DFT results

ordered Ta<sub>0.5</sub>Nb<sub>0.5</sub>C in P-6m2, no. 187, -1.6% biaxial strain in the (0001) plane by PET-OMat-S (machine-learned potential) -> lowest ω<sub>opt</sub>(Γ) (< 0 if imaginary) 130.8 1/cm
TiPdAgAl in F-43m by PET-MAD-S 1.6 (machine-learned potential) -> lowest ω<sub>opt</sub>(Γ) (< 0 if imaginary) 147.1 1/cm
In<sub>5</sub>AlAs<sub>6</sub> in Immm, no. 71 by PET-OMat-S (machine-learned potential) -> lowest ω<sub>opt</sub>(Γ) (< 0 if imaginary) -91.86 1/cm
marcasite-type OsAs<sub>2</sub>, +1.5% biaxial strain in the (010) plane by DFT-PBEsol -> lowest ω<sub>opt</sub>(Γ) (< 0 if imaginary) 128.1 1/cm
Ag2CoAl in P4/mmm by EAM (force field) -> lowest ω<sub>opt</sub>(Γ) (< 0 if imaginary) 113.2 1/cm
La1 Rb1 S2 in R-3m, biaxially strained by -2% in the (0001) plane by DFT-PBE -> lowest ω<sub>opt</sub>(Γ) (< 0 if imaginary) 65.20 1/cm
BaCdF<sub>2</sub>Cl<sub>2</sub> in R-3m, no. 166 by PET-OMAD-S+D3(BJ) (machine-learned potential) -> lowest ω<sub>opt</sub>(Γ) (< 0 if imaginary) -138.8 1/cm
Ti<sub>2</sub>InC MAX phase, at 6 GPa by CHGNet 0.3.0 (machine-learned potential) -> lowest ω<sub>opt</sub>(Γ) (< 0 if imaginary) 49.92 1/cm
L21 NbFe<sub>2</sub>Al, +0.75% biaxial strain in the (001) plane by DFT-PBEsol -> lowest ω<sub>opt</sub>(Γ) (< 0 if imaginary) 228.7 1/cm
MgSiAs<sub>2</sub> in R-3m, no. 166, +3% biaxial strain in the (0001) plane, other dimensions held by DFT-PBEsol -> lowest ω<sub>opt</sub>(Γ) (< 0 if imaginary) 106.6 1/cm
Sc<sub>2</sub>YAlN<sub>4</sub> in Cm, no. 8 by DFT-PBE -> lowest ω<sub>opt</sub>(Γ) (< 0 if imaginary) 166.9 1/cm
SrAgOF in P4/nmm, no. 129, at 2 GPa by DFT-PBE -> lowest ω<sub>opt</sub>(Γ) (< 0 if imaginary) -161.1 1/cm
GeSi2 in P-3m1, +2.4% biaxial strain in the (0001) plane by GFN1-xTB (tight binding) -> lowest ω<sub>opt</sub>(Γ) (< 0 if imaginary) 62.27 1/cm
ordered CdS<sub>0.25</sub>Se<sub>0.25</sub>Te<sub>0.5</sub> in Pm, no. 6, at 1 GPa by DFT-PBEsol -> lowest ω<sub>opt</sub>(Γ) (< 0 if imaginary) 20.59 1/cm
TaVAsP in Imm2 by PET-OMat-S (machine-learned potential) -> lowest ω<sub>opt</sub>(Γ) (< 0 if imaginary) 164.7 1/cm
Ta2NbMoCo8 in P3m1 by PET-OMat-S (machine-learned potential) -> lowest ω<sub>opt</sub>(Γ) (< 0 if imaginary) 51.84 1/cm
CsLuMn2O6 in P-6m2 by MACE-MPA-0 (machine-learned potential) -> lowest ω<sub>opt</sub>(Γ) (< 0 if imaginary) -310.4 1/cm
Ca2PI in R-3m by DFT-PBE -> lowest ω<sub>opt</sub>(Γ) (< 0 if imaginary) 61.54 1/cm, ε<sub>∞</sub> (isotropic average) 5.923, directionally averaged long-wavelength refractive index 2.434
SiSn in R-3m, -1% biaxial strain in the (11-20) plane by DFT-PBE -> lowest ω<sub>opt</sub>(Γ) (< 0 if imaginary) 51.17 1/cm
ordered Sb<sub>2</sub>Se<sub>0.5</sub>Te<sub>2.5</sub>, two-dimensional (2D) nanosheet, +1% biaxial strain in its plane by DFT-PBE -> lowest ω<sub>opt</sub>(Γ) (< 0 if imaginary) 35.77 1/cm
Ga2TeSe in P-6m2, +2.4% biaxial strain in the (0001) plane by PBE+D3(BJ) -> lowest ω<sub>opt</sub>(Γ) (< 0 if imaginary) 20.74 1/cm
MoSn<sub>2</sub> in I4/mmm, no. 139 by DFT-PBE -> lowest ω<sub>opt</sub>(Γ) (< 0 if imaginary) 134.4 1/cm
ordered W<sub>0.75</sub>Mo<sub>0.25</sub>O<sub>3</sub> in P4mm, no. 99 by PET-OMat-S (machine-learned potential) -> lowest ω<sub>opt</sub>(Γ) (< 0 if imaginary) -152.0 1/cm
Zr<sub>10</sub>AlIn<sub>6</sub>Sn in P-31m, no. 162 by SevenNet-l3i5 (machine-learned potential) -> lowest ω<sub>opt</sub>(Γ) (< 0 if imaginary) 42.64 1/cm
Bi<sub>2</sub>Te<sub>2</sub>S in R-3m, no. 166 by PBEsol+D3(BJ) -> lowest ω<sub>opt</sub>(Γ) (< 0 if imaginary) 46.53 1/cm
MoZrN<sub>2</sub> in P6<sub>3</sub>/mmc, no. 194 by MACE-MPA-0 (machine-learned potential) -> lowest ω<sub>opt</sub>(Γ) (< 0 if imaginary) 95.12 1/cm
ordered Ga<sub>0.5</sub>Al<sub>0.5</sub>N in P3m1, no. 156, -1.5% biaxial strain in the (11-20) plane by DFT-PBE -> lowest ω<sub>opt</sub>(Γ) (< 0 if imaginary) 180.1 1/cm, ε<sub>∞</sub> (isotropic average) 5.089, directionally averaged long-wavelength refractive index 2.256 [experimental value: Ga0.5Al0.5N (alloy, P63mc): electronic permittivity 4.4 (film, in the basal plane, infrared ellipsometry)]
LiInF<sub>2</sub> in P4/mmm, no. 123 by SevenNet-0 (machine-learned potential) -> lowest ω<sub>opt</sub>(Γ) (< 0 if imaginary) -294.4 1/cm
Cd<sub>3</sub>Zn<sub>3</sub>SSe<sub>5</sub> in P3m1, no. 156 by PET-OMAD-S (machine-learned potential) -> lowest ω<sub>opt</sub>(Γ) (< 0 if imaginary) 23.75 1/cm
W<sub>6</sub>CdPbSe<sub>6</sub> in P-6, no. 174 by PET-OMat-S (machine-learned potential) -> lowest ω<sub>opt</sub>(Γ) (< 0 if imaginary) 32.14 1/cm
Li<sub>2</sub>SbBiO<sub>6</sub> in R3, no. 146 by PET-OMAD-S+D3(BJ) (machine-learned potential) -> lowest ω<sub>opt</sub>(Γ) (< 0 if imaginary) 109.8 1/cm
CSi<sub>5</sub> in I-4m2, no. 119 by GFN1-xTB (tight binding) -> lowest ω<sub>opt</sub>(Γ) (< 0 if imaginary) 131.2 1/cm